1. Zr$_3$O (space group No. 182), Pd replacing Zr, 1 of 18 replaced: DFT (LDA) density of electronic states g(E) within roughly 0.4 eV on either side of the Fermi level 0.729 states/eV per atom
2. K3TeH (space group Pm-3m): HISS calculated widest band gap in the vicinity of the Fermi level 4.143 eV, calculated energy gap between occupied and unoccupied states 4.143 eV
3. Fe3Ge (space group Pm-3m): DFT (LDA) density of electronic states g(E) within roughly 0.4 eV on either side of the Fermi level 1.117 states/eV per atom, near-E$_F$ spin polarization -56.21 %, largest atomic spin magnetic moment 2.098 μB [observed: ordered moment 2.2 μB (for Fe, magnetization and Mossbauer spectroscopy)]
4. Zr$_2$AlN (space group No. 166): DFT-r2SCAN density of electronic states g(E) within roughly 0.2 eV on either side of the Fermi level 0.361 states/eV per atom, average v$_F$ 4.947 10⁵ m/s
5. AgCdAlTe$_3$ (space group No. 8), Na replacing Cd, 1 of 6 replaced: DFT-PBEsol calculated widest band gap in the vicinity of the Fermi level 0.533 eV, calculated energy gap between occupied and unoccupied states 0.000 eV
6. dinickel silicide (Ni$_2$Si) (space group No. 59): DFT-PBEsol density of electronic states g(E) within roughly 0.4 eV on either side of the Fermi level 0.464 states/eV per atom
7. VSiO$_3$ (space group No. 15): DFT-r2SCAN (remark: not the ground state) min. internuclear distance 1.586 Å
8. α-sodium monouranate (100) surface, 14.2 Å thick: DFT-HSE06 IP 6.71 eV
9. KBa$_2$BiO$_5$ (010) surface (space group No. 71), 12.9 Å thick: vdW-DF2 calculated minimum vertical band gap 0.973 eV
10. CoNi$_2$Sb (space group No. 123): MACE-MPA-0 (machine-learned potential) elastic stiffness coefficient c$_{44}$ 87.36 GPa, Voigt-Reuss-Hill Poisson ratio ν$_{VRH}$ 0.304
11. β-dialuminium titanium pentaoxide, In replacing Al, 1 of 12 replaced: r2SCAN+rVV10 (remark: doubtful: the cell isn't fully relaxed) substitutional energy 4.64 eV
12. Nb$_2$Pd (space group No. 69): mBEEF calculated E$_{gap}$ 0.00 eV